DFT results

Formula; Symmetry; System; Functional; Remark; Result; lab value
C1 Nb1 Ta1; P3m1; ε_[0001] = -1.5%, uniaxial; PW91; -; DOS within ~0.4 eV of EF 0.397 states/eV per atom; -
Nb2 O9 Pb3 Zr1; Cmmm; -; PBEsol; -; DOS within ~0.4 eV of EF 0.317 states/eV per atom; -
Al1 B5 P6; P-62m; at 6 GPa; GFN1-xTB (tight binding); -; DOS within ~0.4 eV of EF 0.095 states/eV per atom; -
Mo2 Re1 S8 W1; P3m1; -; PBE+D3(BJ); -; "DOS within ~0.4 eV of EF 0.257 states/eV per atom; DOS spin polarization near EF 7.21 %; largest local spin magnetic moment μ_spin 0.164 μ_B"; -
B1 InN; -; relaxed from Cmcm; PBE+rVV10L; -; DOS within ~0.4 eV of EF 0.037 states/eV per atom; -
GeSi9C2; Pm; -; PBE+D3; -; DOS within ~0.4 eV of EF 0.086 states/eV per atom; -
Mo3 Se4 Te4 V1; Cm; uniaxial strain ∥ [100]: +1%, transverse dimensions constant; rev-vdW-DF2; -; "DOS within ~0.4 eV of EF 0.494 states/eV per atom; total energy per atom referenced to zero strain 0.259 meV/atom; tension-positive uniaxial stress 0.386 GPa"; -
BiAsPI; P3m1; at 2 GPa; PBEsol; -; DOS within ~0.4 eV of EF 0.360 states/eV per atom; -
In2 Ir1; Fddd; -; PBE; -; DOS within ~0.4 eV of EF 0.544 states/eV per atom; -
S8 Ta1 W3; Pmm2; under biaxial strain of +2% in the (010) plane, other dimensions fixed; LDA; -; DOS within ~0.4 eV of EF 0.208 states/eV per atom; -
C6 Nb2 Si3 Ta1; P3m1; -; r2SCAN; -; DOS within ~0.4 eV of EF 0.248 states/eV per atom; -
As2 B3 N1; P3m1; cell parameters taken from B3NP2; LDA; -; DOS within ~0.4 eV of EF 0.050 states/eV per atom; -
Nb1 S4 Se4 Sn3; Pm; -; r2SCAN; -; DOS within ~0.4 eV of EF 0.298 states/eV per atom; -
LaMn2Ge2; I4/mmm; spins ferromagnetic; r2SCAN; -; "DOS within ~0.4 eV of EF 0.734 states/eV per atom; DOS spin polarization near EF -12.19 %; largest local spin magnetic moment μ_spin 3.351 μ_B"; LaMn2Ge2 (I4/mmm): ordered moment 3 μB (for Mn, 2 K, neutron diffraction)
Co1 Ni1 Ru2 Si8; P2/m; at 3 GPa; r²SCAN+rVV10; -; DOS within ~0.4 eV of EF 0.355 states/eV per atom; -
Hf1 Se8 Ti1 Zr2; R3m; at 4 GPa; PBEsol; doubtful: the average over energy may be far from the value at the Fermi level itself, and can even change the other way; DOS within ~0.4 eV of EF 0.410 states/eV per atom; -
Hf3 N7 Ti1 Zr3; I4mm; (100) biaxial strain, ε = -2.4%; PBE; -; "DOS within ~0.4 eV of EF 0.335 states/eV per atom; total energy per atom referenced to zero strain 23.51 meV/atom; mean in-plane stress σ∥ (positive = tensile) -13.72 GPa"; -
Si4 Ta1 V1; P2; -; PBE; -; DOS within ~0.4 eV of EF 0.376 states/eV per atom; -
Hf1 Nb1 O4; P21/c; -; r2SCAN; doubtful; DOS within ~0.4 eV of EF 0.509 states/eV per atom; -
Al1 C3 Nb4; P63/mmc; +3.6% shear deformation between [1-100] and [11-20]; PBE; -; "DOS within ~0.4 eV of EF 0.297 states/eV per atom; total energy per atom referenced to zero strain 8.070 meV/atom; shear component of the stress tensor 5.364 GPa"; -
As4 Sn3; P63/m; -; LAK; -; DOS within ~0.4 eV of EF 0.249 states/eV per atom; -
L10 PdAu; P4/mmm; -; PBE; doubtful: the average over energy may be far from the value at the Fermi level itself, and can even change the other way; DOS within ~0.4 eV of EF 0.718 states/eV per atom; -
Co5 Pd2 Pt3; P2/m; spin-unpolarized; PBE; -; DOS within ~0.4 eV of EF 2.148 states/eV per atom; -
C1 Ge7; C2/m; (001) biaxial strain, ε = +1.5%; PBEsol; -; "DOS within ~0.4 eV of EF 0.130 states/eV per atom; total energy per atom referenced to zero strain 4.511 meV/atom; mean in-plane stress σ∥ (positive = tensile) 2.452 GPa"; -
Hf3ZrMo8; R3m; +0.8% biaxial strain in the (0001) plane; PBEsol; -; "DOS within ~0.4 eV of EF 0.597 states/eV per atom; total energy per atom referenced to zero strain 2.083 meV/atom; mean in-plane stress σ∥ (positive = tensile) 2.356 GPa"; -
Hf1 Nb3 O8; Immm; -; BLYP; -; DOS within ~0.4 eV of EF 0.561 states/eV per atom; -
S8 Ta1 W2 Zr1; Pmm2; -; PBE+D3(BJ); -; DOS within ~0.4 eV of EF 0.455 states/eV per atom; -
ZrRuP; Pnma; -; SCAN; -; DOS within ~0.4 eV of EF 0.503 states/eV per atom; -
Mo1 N2 Nb1; Pmma; -; PBEsol; -; DOS within ~0.4 eV of EF 0.438 states/eV per atom; -
C1 Ge1 Pb2; P3m1; -; PBEsol; -; DOS within ~0.4 eV of EF 0.308 states/eV per atom; -
Hf7 Si8 Zr1; Pmmm; at 4 GPa; LDA; -; DOS within ~0.4 eV of EF 0.497 states/eV per atom; -
Fe1 Li1 S2; C2/m; -; rSCAN; doubtful; DOS within ~0.4 eV of EF 0.304 states/eV per atom; -